Calculated properties

We ran HSE06 on ordered Mg₀.₂Zn₀.₈O [Immm] (remark: doubtful) and found that its harmonic mean of the directional hole effective masses is 0.967 m_0.

We ran GAM on copper indium selenide [C2/m] (ordering with P2/m symmetry, 50% of pairs unlike) (remark: doubtful: it includes the strain energy of another functional's geometry) and found that its energy relative to the ordered R3̄m structure is -0.012 meV per atom.

When FeCo3Pd3 [Cm] is calculated with PET-OMat-S (machine-learned potential), the volume is 13.1 Å3/atom.

When ordered LaFeSi₀.₅Ge₁.₅ [Pm] is calculated with r2SCAN, the cell length a is 4.424 angstrom, the cell length b is 4.222 angstrom, the c lattice constant is 8.316 angstrom, the volumetric mass density is 7.011 g/cc and the mean nearest-neighbour distance is 2.503 angstrom.

We ran TPSSh on Li₂BaCrO₄ [I4̄2m] (udud magnetic order) and found that its largest single-site spin moment (m_max) is 1.771 μB.

Experiment gives Sr2Ta2O7 (Cmc21) a = 3.94, b = 27.15, c = 5.692 Å (diffraction, on the paper's own axes). When strontium pyrotantalate [Cmc2₁] (under uniaxial strain of +0.75% in the [010] direction) is calculated with r2SCAN, the cell length a is 3.960 angstrom, the cell length b is 27.56 angstrom, the c lattice constant is 5.704 angstrom, the volumetric mass density is 6.925 g/cc, the mean nearest-neighbour distance is 2.047 angstrom and the minimum first-shell coordination distance d_min of O is 1.868 angstrom.

We ran PBEsol on B1 columbium carbide ([110]–[001] shear strain: +3.38%) and found that its strain energy is 6.635 meV per atom and its shear stress component is 5.920 GPa.

We ran PBEsol on tantalum monophosphide [P6₃mc] and found that its volume is 18.6 Å3/atom.

We ran HSE06 on Ta5Re3 [P4/mmm] and found that its N(E) within ~0.2 eV of E_F is 0.223 states/eV per atom.

We ran LDA on Heusler LuNi2Sn [Fm-3m] and found that its compression modulus is 148 GPa.

When Zn2Ti2SnO8 [C2/m] is calculated with LC-ωPBE, the frequency of the lowest Γ-point optical mode (negative values denote imaginary frequencies) is 49.03 1/cm.

When RuS4 [C2/c] is calculated with rev-vdW-DF2, the volume is 21.5 Å3/atom.